Calculated properties

At the MACE-MPA-0 (machine-learned potential) level, B2 La2 Ni1 Pd1 Rh4 (space group No. 139) (+1.5% uniaxial strain along [001]) shows a volume of 15.7 Å³ per atom. According to PET-OMAD-S+D3(BJ) (machine-learned potential), Se1 Te2 Zn3 (space group No. 44) has a shear modulus (Hill average) of 24.44 GPa, a Young's modulus (Hill average) of 64.34 GPa, a Poisson's ratio (Hill average) of 0.316, a longitudinal speed of sound in a polycrystal of 3.944 km/s, a transverse speed of sound in a polycrystal of 2.045 km/s and an elastic Debye temperature of 232.7 K. At the PET-MAD-S 1.6 (machine-learned potential) level, Ge1 Si3 (space group No. 12) shows a volume of 20.8 Å³ per atom. At the PBEsol level, ScZrP (space group P4/nmm) (on the lattice of ScTiP) shows a resistivity from phonons at 300 K (in the basal plane) of 30.89 μΩ cm, a resistivity from phonons at 300 K (along c) of 46.59 μΩ cm, an electron-phonon coupling constant λ of 0.419 and an electrons' mean free path at 300 K of 4.408 nm. According to PBEsol, GaB3As3Sb (space group Cm) has a volume of 16.6 Å³ per atom. At the PET-MAD-S 1.6 (machine-learned potential) level, Ga1 Mo1 Ta2 (space group No. 123) shows a lowest optical phonon at the zone centre (negative if imaginary) of 86.84 cm⁻¹. At the PBEsol level, Au1 In1 Ni1 Sn1 (space group No. 156) (-0.75% biaxial strain in the (11-20) plane) shows an electron-phonon coupling constant λ of 0.370 and an electrons' mean free path at 300 K of 12.49 nm. At the PBE0 level, AgZn2AlS4 (space group I-42m) shows a calculated band gap of 3.76 eV. At the PET-OMAD-S (machine-learned potential) level, Al5 Ga1 Sb6 (space group No. 25) (remark: without LO-TO splitting) shows a highest zone-center phonon of 335 cm⁻¹. According to HSE06, Cu4 La1 Pt1 (space group No. 187) has a lowest optical phonon at the zone centre (negative if imaginary) of 50.32 cm⁻¹. According to HSE06, Cd1 Pd4 Sc1 (space group No. 216) (remark: without LO-TO splitting) has a highest zone-center phonon of 314 cm⁻¹. At the PBEsol level, Ag2 Pb1 Se2 (space group No. 164) (remark: doubtful: the gap is so narrow that the bands may be inverted) shows an electron effective mass of 0.10 electron masses. At the r2SCAN level, HfCrPt4 (space group Pmmm) (remark: not the ground state; doubtful) shows a lowest optical phonon at the zone centre (negative if imaginary) of 48.68 cm⁻¹. According to HSE06, As3 Cs4 P1 Si2 (space group No. 8) has a longitudinal speed of sound in a polycrystal of 2.653 km/s, a transverse speed of sound in a polycrystal of 1.485 km/s and an elastic Debye temperature of 149.4 K. At the PET-OMat-S (machine-learned potential) level, La2 Ni1 Zn1 (space group No. 38) (-1.5% biaxial strain in the (001) plane) shows a lowest optical phonon at the zone centre (negative if imaginary) of 51.22 cm⁻¹. According to r2SCAN, Se2 Te1 Zn3 (space group No. 44) (+3% biaxial strain in the (001) plane, other dimensions held) has a lowest optical phonon at the zone centre (negative if imaginary) of 64.48 cm⁻¹, a mean electronic relative permittivity of 7.063 and a long-wavelength refractive index (mean over directions) of 2.658. At the PBEsol level, Hg1 Mg2 S4 Zn1 (space group No. 160) shows an elastic Debye temperature of 258.5 K. Measurements on unstrained CdGa2S4 (thiogallate, I-4) find a smallest direct gap of 3.25 eV (300 K, forbidden transition, optical). According to BEEF-vdW, CdGa2S4 (cadmium thiogallate) (space group No. 82) (on the lattice of ZnGa2S4) has a calculated smallest direct gap of 2.324 eV. At the PET-MAD-S 1.6 (machine-learned potential) level, Ir1 K1 S2 (space group No. 164) shows a volume of 20.3 Å³ per atom. At the PET-OMat-S+D3(BJ) (machine-learned potential) level, Br3 Cl1 H3 I2 Li2 Na1 (space group No. 1) shows a bulk modulus of 11 GPa. At the r2SCAN level, C3 Hf1 Si2 (space group No. 156) (remark: doubtful) shows an electron effective mass of 0.70 electron masses. According to HSE06, In2CuGa3O6 (space group C2/m) (-3% biaxial strain in the (001) plane) has a density of states within about 0.4 eV of the Fermi level of 0.167 states/eV per atom, an energy relative to the unstrained cell of 23.25 meV/atom and a mean in-plane stress, positive in tension of -10.79 GPa. According to r2SCAN, Cu1 Rh1 Zr4 (space group No. 65) has a lowest optical phonon at the zone centre (negative if imaginary) of 76.70 cm⁻¹. In experiments on GaAl2N3 (alloy, P63mc), the band gap is 4.87 eV (film, optical transmittance and reflectance). According to DD-r²SCANH, GaAl2N3 (space group P3m1) has a calculated band gap of 5.02 eV.